DFT results

Compound & Space group & Case & expt. & Theory & Remark & Volume [Å3/atom] \\
\hline
hexagonal In$_{3}$P$_{2}$As & P6$_{3}$mc, hexagonal & - & - & DFT-r2SCAN & - & 26.6 \\
LaGaOS2 & Pbcm & - & - & MACE-MPA-0 (machine-learned potential) & - & 18.8 \\
γ-Mg$_{2}$SiO$_{4}$ & - & - & volume = 9.36 Å³/atom (diffraction) & PET-OMat-S (machine-learned potential) & - & 9.7 \\
orthorhombic SnAg & Cmcm, orthorhombic & - & - & MS-PBEl & - & 21.8 \\
tetragonal Ca$_{2}$Sb & P4/nmm, tetragonal & - & Ca2Sb (I4mm): volume = 30.04 Å³/atom (diffraction) & HISS & - & 31.8 \\
tetragonal Y$_{8}$Si$_{5}$C & I$\bar{4}$, tetragonal & (001) plane strained biaxially by -1.2% & - & DFT-r2SCAN & - & 22.9 \\
monoclinic PbAtI & Cm, monoclinic & - & - & BEEF-vdW & - & 49.7 \\
monoclinic SiO$_{2}$ & P2$_{1}$/c, monoclinic & (100) plane strained biaxially by -0.75% & unstrained SiO2 (P3221): volume = 13.03 Å³/atom (diffraction) & DFT-r2SCAN & - & 14.3 \\
monoclinic ordered In$_{0.25}$Al$_{0.75}$As$_{0.25}$Sb$_{0.75}$ & Cm, monoclinic & under 1 GPa pressure & - & DFT-HSE06 & - & 28.4 \\
hexagonal SnCuO$_{2}$ & P6$_{3}$/mmc, hexagonal & - & - & DFT-PBEsol & - & 12.8 \\
Cu2SnS3 & Imm2 & - & Cu2SnS3 (Cc): volume = 20.06 Å³/atom (293 K, diffraction) & HSE12 & - & 20.3 \\
tetragonal ordered AgIn$_{0.5}$Ga$_{0.5}$ & P4/mmm, tetragonal & - & - & DFT-r2SCAN & - & 18.8 \\
orthorhombic Sn$_{3}$Si$_{6}$C & Imm2, orthorhombic & - & - & HSE12s & - & 21.6 \\
triclinic LaTeO$_{3}$F & P$\bar{1}$, triclinic & uniaxial strain ∥ [100]: +1% & - & PET-OMat-S (machine-learned potential) & - & 20.8 \\
rhombohedral ordered Ga$_{0.5}$In$_{0.5}$S & R3m, rhombohedral & - & - & SCAN & - & 22.6 \\
tetragonal CdP$_{2}$ & I4$_{1}$22, tetragonal & - & CdP2 (Pna21): volume = 23.07 Å³/atom (diffraction) & PET-MAD-S 1.6 (machine-learned potential) & - & 22.6 \\
AlBN2 & Pmn21 & at 16 GPa & - & LAK & - & 7.7 \\
Sr2ZnCdO2Te2 & Cm & - & - & DFT-r2SCAN & - & 25.0 \\
tetragonal NiFe$_{5}$ & P4/mmm, tetragonal & - & - & DFT-r2SCAN & not the ground state & 11.7 \\
monoclinic ordered CuGaSe$_{0.5}$S$_{0.5}$Te & C2, monoclinic & - & - & vdW-DF3-opt1 & - & 23.4 \\
tetragonal Au$_{3}$Ni & P4/mmm, tetragonal & (001) plane strained biaxially by -4.5% & - & MACE-MPA-0 (machine-learned potential) & - & 16.0 \\
Mg2CdHgZn2Te6 & P2 & - & - & PET-OMat-S (machine-learned potential) & - & 29.8 \\
Cs2TeCl4I2 & I4/mmm & at 4.5 GPa & - & PET-OMat-S (machine-learned potential) & - & 31.3 \\
tetragonal LiO & P4$_{2}$/mnm, tetragonal & (001) plane strained biaxially by -1% & unstrained LiO (P63/mmc): volume = 8.37 Å³/atom (diffraction) & DFT-PBEsol & - & 9.5 \\